Calculations on the vanadium molybdenum selenide V$_{2}$MoSe$_{8}$ (space group Cmm2, #35) with DFT-r2SCAN yield an atomic volume of 31.2 Å3/atom.
Calculations on NaGeBiTe$_{3}$ (space group P3m1, #156) (uniaxial strain ∥ [0001]: +1%) with DFT-r2SCAN yield an atomic volume of 31.2 Å3/atom.
Calculations on Mg$_{3}$Lu$_{4}$Ga intermetallic (space group P4/mmm, #123) with r2SCAN-L yield an atomic volume of 24.1 Å3/atom.
Calculations on Fe6CoNi5 (space group P2/m) (at 3 GPa) with PET-OMat-S (machine-learned potential) yield an atomic volume of 10.4 Å3/atom.
With DFT-r2SCAN, we obtain for Rh$_{3}$Pt$_{4}$ intermetallic (space group Immm, #71) (uniaxial strain ∥ [001]: +2.4%) an atomic volume of 14.8 Å3/atom.
With DFT-HSE06, we obtain for Al$_{8}$N$_{4}$AsP$_{3}$ (space group Cm, #8) (uniaxial strain ∥ [010]: +1.5%) an atomic volume of 14.9 Å3/atom.
Calculations on MnRuRhGa intermetallic (space group R3m, #160) with MACE-MPA-0 (machine-learned potential) yield an atomic volume of 13.8 Å3/atom.
With MS2, we obtain for Y4P3Bi (space group Pm-3m) (at 2 GPa) an atomic volume of 24.2 Å3/atom.
Calculations on Sr2MgSn3 (space group Cm) with DFT-PBEsol yield an atomic volume of 29.4 Å3/atom.
Calculations on the titanium platinum telluride TiPtTe$_{4}$ (space group P2/m, #10) (under an applied pressure of 0.5 GPa) with rev-vdW-DF2 yield an atomic volume of 26.3 Å3/atom.
Calculations on CrPt$_{5}$ intermetallic (space group Pm, #6) with DFT-PBEsol yield an atomic volume of 14.7 Å3/atom.
With SevenNet-0 (machine-learned potential), we obtain for AgCu$_{7}$ intermetallic (space group P$\bar{6}$m2, #187) an atomic volume of 14.0 Å3/atom.
Calculations on the hafnium tantalum vanadium carbide HfTaV$_{2}$C$_{4}$ (space group C2/m, #12) (uniaxial strain ∥ [100]: +3%) with DFT-PBEsol yield an atomic volume of 10.3 Å3/atom.
With DFT (LDA), we obtain for alpha-MoB2 (space group P6/mmm) (-0.5% uniaxial strain along [1-100]) an atomic volume of 8.4 Å3/atom. Measurements on unstrained MoB2 (P6/mmm) find a volume of 8.27 Å³/atom (diffraction).
Calculations on the palladium nickel germanide PdNiGe$_{2}$ (space group P2$_{1}$/m, #11) (under an applied pressure of 6 GPa) with DFT-PBEsol yield an atomic volume of 14.0 Å3/atom.
Calculations on ordered Hf$_{0.5}$Ti$_{0.5}$MoO$_{5}$ (space group P$\bar{1}$, #2) (uniaxial strain ∥ [001]: +0.8%) with DFT-HSE06 yield an atomic volume of 16.1 Å3/atom.
With HSE06+D3, we obtain for C$_{6}$H$_{12}$Se$_{2}$ (space group P$\bar{1}$, #2) an atomic volume of 10.8 Å3/atom.
With DFT-r2SCAN, we obtain for rocksalt nickel oxide (remark: not the ground state) an atomic volume of 9.2 Å3/atom. As measured, NiO (Fm-3m) has a volume of 9.11 Å³/atom (diffraction).
With BEEF-vdW, we obtain for rock-salt InN (space group Fm-3m) an atomic volume of 13.2 Å3/atom. Measurements on InN (P63mc) find a volume of 15.39 Å³/atom (diffraction).
Calculations on Ti3Co2Au3 (space group P-62m) with DFT-PBEsol yield an atomic volume of 14.6 Å3/atom.
With PET-OMAD-S (machine-learned potential), we obtain for Sr$_{2}$IrPt$_{3}$In$_{4}$ intermetallic (space group P$\bar{4}$m2, #115) (under an applied pressure of 1.5 GPa) an atomic volume of 22.1 Å3/atom.
Calculations on Nb$_{4}$Mo$_{8}$IrRh$_{3}$ intermetallic (space group Cm, #8) ((001)-plane biaxial strain: -3%) with DFT-HSE06 yield an atomic volume of 15.0 Å3/atom.
Calculations on NbIr intermetallic (space group P4/mmm, #123) (uniaxial strain ∥ [001]: +2%) with DFT (LDA) yield an atomic volume of 15.4 Å3/atom. Experimentally, unstrained NbIr (P4/mmm) has a volume of 15.68 Å³/atom (diffraction).
With DFT-r2SCAN, we obtain for Cr4CoNiB4 (space group Pmmm) (-1% biaxial strain in the (100) plane) an atomic volume of 8.6 Å3/atom.
With SevenNet-0 (machine-learned potential), we obtain for Hf$_{15}$Co intermetallic (space group Cmmm, #65) an atomic volume of 21.4 Å3/atom.
Calculations on Sb$_{4}$Te$_{3}$ (space group R$\bar{3}$m, #166) ((0001)-plane biaxial strain: -1.5%) with r2SCAN+D3(BJ) yield an atomic volume of 31.7 Å3/atom. Experiment gives unstrained Sb4Te3 (R-3m) a volume of 31.50 Å³/atom (293 K, diffraction).
Calculations on AgCuAuI$_{2}$Br$_{2}$ (space group Aem2, #39) with GFN1-xTB (tight binding) (remark: doubtful: it relaxed to a cell whose proportions differ from the given one's by over 8%) yield an atomic volume of 31.8 Å3/atom.
With DFT-r2SCAN, we obtain for NbMo3Co3 (space group P-6m2) (-0.75% uniaxial strain along [11-20]) an atomic volume of 13.4 Å3/atom.
With DFT-HSE06, we obtain for Cs2ZnSi (space group Cmcm) an atomic volume of 38.9 Å3/atom.
Calculations on NbMnPd6 (space group P4/mmm) (at 10 GPa) with DFT-HSE06 yield an atomic volume of 14.4 Å3/atom.
With PET-MAD-S 1.6+D3(BJ) (machine-learned potential), we obtain for Ca5MgTe5S (space group Cm) (-1.5% biaxial strain in the (100) plane) an atomic volume of 28.7 Å3/atom.
Calculations on wurtzite-stannite copper cadmium germanium sulfide (space group Pmn2$_{1}$, #31) (uniaxial strain ∥ [001]: -0.8%) with PET-OMAD-S (machine-learned potential) yield an atomic volume of 19.3 Å3/atom. Experimentally, unstrained Cu2CdGeS4 (Pmn21) has a volume of 19.85 Å³/atom (diffraction).